Compound & Symmetry & lab value & Functional & Rate of change of the top mode's frequency with pressure [cm-1/GPa] & Mode Grüneisen parameter γ(ω$_{max}$) & Minimum mode Grüneisen parameter γ$_{min}$ (ω ≥ 50 cm-1) & Bulk modulus (K) [GPa] \\
\hline
CaMg(AsO4)F & C2/c & - & r²SCAN & 5.1 & 0.54 & -0.4 & 91 \\
Cr$_{2}$GaC & P6$_{3}$/mmc, hexagonal & bulk modulus 188 GPa (powder, synchrotron XRD in a diamond anvil cell to 50 GPa) & r²SCAN & 4.5 & 0.93 & 0.57 & 147 \\
K3BiO3 & I-43m & - & r²SCAN & 7.6 & 0.38 & 0.0 & 29 \\
AgZn$_{2}$AlSe$_{4}$ & I-42m, tetragonal & - & r²SCAN & 7.5 & 1.31 & -0.3 & 63 \\
Mn$_{3}$C & Pnma, orthorhombic & - & r²SCAN & 5.0 & 0.97 & 0.19 & 112 \\
C15 CaRh$_{2}$ & - & - & r²SCAN & 5.1 & 2.67 & -0.4 & 137 \\
Rb$_{2}$PtF$_{6}$ & P-3m1, trigonal & - & r²SCAN & 5.7 & 0.28 & 0.15 & 29 \\
orthorhombic MgSiN$_{2}$ & Pna2$_{1}$, orthorhombic & bulk modulus 184 GPa (powder) & r²SCAN & 4.7 & 0.91 & 0.0 & 186 \\
Ni2TaGa & Fm-3m & - & r²SCAN & 2.1 & 2.29 & 2.22 & 214 \\
Ba$_{4}$B$_{2}$ON$_{4}$ & Cmce, orthorhombic & - & r²SCAN & 9.2 & 0.31 & 0.01 & 59 \\
rhombohedral double perovskite Ba$_{2}$BiSbO$_{6}$ & - & - & r²SCAN & 7.3 & 1.41 & 0.52 & 132 \\
Ir$_{3}$Si$_{4}$ & Pnma, orthorhombic & - & r²SCAN & 2.5 & 1.10 & 1.1 & 216 \\
Al$_{2}$TeSe$_{2}$ & I4$_{1}$md, tetragonal & - & r²SCAN+rVV10 & 6.8 & 0.44 & -1.3 & 28 \\
Pd2Se3 & Cmcm & - & r²SCAN+rVV10 & 1.6 & 0.18 & -0.5 & 29 \\
YAu$_{2}$ & I4/mmm, tetragonal & - & r²SCAN & 3.2 & 2.10 & 1.7 & 105 \\
La$_{2}$MgRuO$_{6}$ & R-3, rhombohedral & - & r²SCAN & 6.2 & 1.45 & 0.34 & 166 \\